## La2Se2HF in P-6m2
hybrid DFT (HSE06) results
C13: 41.66 GPa
C33: 122.2 GPa
C44: 49.04 GPa
isotropic Poisson ratio (VRH): 0.247
longitudinal sound speed in the polycrystalline material: 4.841 km/s
isotropic aggregate VS: 2.807 km/s

## LaPdAs in P-6m2
DFT (r2SCAN) results
C13: 49.26 GPa
C33: 144.0 GPa
C44: 34.67 GPa
isotropic Poisson ratio (VRH): 0.315
longitudinal sound speed in the polycrystalline material: 4.438 km/s
isotropic aggregate VS: 2.305 km/s

## Co2B in I4/mcm
DFT (PBEsol) results
C13: 202.2 GPa
C33: 368.8 GPa
C44: 120.8 GPa
highest spin magnetic moment among all atomic sites: 0.967 Bohr magnetons
isotropic Poisson ratio (VRH): 0.322
longitudinal sound speed in the polycrystalline material: 7.201 km/s
measured: ordered moment 0.8 μB (tetragonal CuAl2-type, for Co)

## InSiO3 in P-31m
DFT (PBEsol) results
C13: 75.19 GPa
C33: 171.1 GPa
C44: 40.66 GPa
isotropic Poisson ratio (VRH): 0.308
longitudinal sound speed in the polycrystalline material: 6.498 km/s
isotropic aggregate VS: 3.421 km/s

## PbBi2S4 in R-3m
rev-vdW-DF2 results
C13: 23.01 GPa
C33: 41.44 GPa
C44: 25.31 GPa
isotropic Poisson ratio (VRH): 0.241

## SrScS2 in R-3m
DFT (r2SCAN) results
C13: 51.10 GPa
C33: 136.3 GPa
C44: 65.68 GPa
isotropic Poisson ratio (VRH): 0.226
longitudinal sound speed in the polycrystalline material: 6.176 km/s
isotropic aggregate VS: 3.675 km/s

## HfIr in P4/mmm
DFT (PBEsol) results
C13: 195.4 GPa
C33: 342.6 GPa
C44: 72.05 GPa
isotropic Poisson ratio (VRH): 0.364
longitudinal sound speed in the polycrystalline material: 4.170 km/s
isotropic aggregate VS: 1.925 km/s

## B5AlN4As2 in R3
GFN1-xTB (tight binding) results
C13: 69.44 GPa
C33: 217.2 GPa
C44: 70.53 GPa
isotropic Poisson ratio (VRH): 0.231
longitudinal sound speed in the polycrystalline material: 8.724 km/s
isotropic aggregate VS: 5.163 km/s

## LaRuMnSi2 in I-4m2
DFT (PBEsol) results
C13: 97.31 GPa
C33: 173.1 GPa
C44: 91.61 GPa
highest spin magnetic moment among all atomic sites: 2.519 Bohr magnetons
magnetocrystalline anisotropy per atom (positive favours an easy axis over an easy plane): 0.258 meV atom⁻¹
magneto-crystalline anisotropy energy (MAE) per volume (positive values favour an easy axis): 2.429 MJ/m³

## YHfPt2 in P4/mmm
DFT (PBEsol) results
C13: 116.6 GPa
C33: 207.5 GPa
C44: 34.35 GPa
isotropic Poisson ratio (VRH): 0.373
longitudinal sound speed in the polycrystalline material: 3.733 km/s
isotropic aggregate VS: 1.681 km/s

## TiTaNiGa5 in P4/mmm
DFT (PBEsol) results
C13: 78.73 GPa
C33: 224.6 GPa
C44: 58.84 GPa
highest spin magnetic moment among all atomic sites: 0.382 Bohr magnetons
isotropic Poisson ratio (VRH): 0.288
longitudinal sound speed in the polycrystalline material: 5.039 km/s

## As2S2Se in R-3m, in the unit cell of Sc2S2Se
rev-vdW-DF2 results
C13: 14.19 GPa
C33: 27.05 GPa
C44: 19.53 GPa
isotropic Poisson ratio (VRH): 0.195